hexagonal Gd2O2S (P-3m1): theory against experiment

### Lattice constant c
| source | value | notes |
|---|---|---|
| expt. | 6.667 Å | hexagonal |
| expt. | 6.666 Å | 293 K, diffraction |
| expt. | 6.641 Å | powder, XRD pattern fitting |
| PBEsol | 6.596 Å | calculated |
| PBE | 6.691 Å | calculated |

### Band gap
| source | value | notes |
|---|---|---|
| expt. | 4.6 eV | optical gap, roughly, at an unstated temperature |
| mBEEF | 2.92 eV | calculated |
| RS-DDH | 4.21 eV | calculated |
| mTASK | 4.31 eV | calculated |
| LAK | 3.39 eV | calculated |
| PBEsol | 1.98 eV | calculated |
| PBE | 2.05 eV | calculated |
| LDA | 1.78 eV | calculated |
| mBJ | 3.01 eV | calculated |
| r2SCAN | 3.00 eV | calculated |
| HISS | 4.33 eV | calculated |
| HSE06 | 3.94 eV | calculated |
| r2SCAN+SOC | 2.91 eV | calculated |
| PBEsol+U | 2.64 eV | calculated |
| r2SCAN+rVV10 | 3.22 eV | calculated |

### Néel temperature
| source | value | notes |
|---|---|---|
| expt. | 5.5 K | from the specific heat's peak, on a polycrystal |
| r2SCAN | 5.8 K | calculated |

### Density
| source | value | notes |
|---|---|---|
| expt. | 7.3 g/cm³ | Tb-activated phosphor |
| expt. | 7.34 g/cm³ | - |
| r2SCAN+rVV10 | 7.4 g/cm³ | calculated |
| r2SCAN | 7.33 g/cm³ | calculated |
| PBEsol | 7.541 g/cm³ | calculated |
| PBE | 7.25 g/cm³ | calculated |

### Volume
| source | value | notes |
|---|---|---|
| expt. | 17.12 Å³/atom | diffraction |
| expt. | 17.15 Å³/atom | 293 K, diffraction |
| PBE | 17.34 Å³/atom | calculated |
| MACE-MPA-0 (machine-learned potential) | 17.32 Å³/atom | calculated |
| mBEEF | 17.15 Å³/atom | calculated |
| HISS | 17.09 Å³/atom | calculated |
| r2SCAN | 17.16 Å³/atom | calculated |
| r2SCAN+rVV10 | 16.98 Å³/atom | calculated |
| PBEsol | 16.65 Å³/atom | calculated |
| HSE06 | 17.15 Å³/atom | calculated |
| SevenNet-0 (machine-learned potential) | 17.4 Å³/atom | calculated |
| SevenNet-l3i5 (machine-learned potential) | 17.37 Å³/atom | calculated |
| CHGNet 0.3.0 (machine-learned potential) | 17.39 Å³/atom | calculated |

### Formation energy
| source | value | notes |
|---|---|---|
| expt. | -1744 kJ/mol, or -3.615 eV/atom | formation enthalpy, powder, average of compiled experimental values |
| r2SCAN | -3.422 eV/atom | calculated |
| MACE-MPA-0 (machine-learned potential) | -3.263 eV/atom | calculated |
| PBE | -3.138 eV/atom | calculated |
| r2SCAN+rVV10 | -3.476 eV/atom | calculated |
| HSE06 | -3.275 eV/atom | calculated |
| SevenNet-0 (machine-learned potential) | -3.173 eV/atom | calculated |
| PBEsol | -3.234 eV/atom | calculated |

### Lattice constant a
| source | value | notes |
|---|---|---|
| expt. | 3.848 Å | powder, XRD pattern fitting |
| expt. | 3.851 Å | hexagonal La2O3 type |
| PBEsol | 3.82 Å | calculated |
| PBE | 3.868 Å | calculated |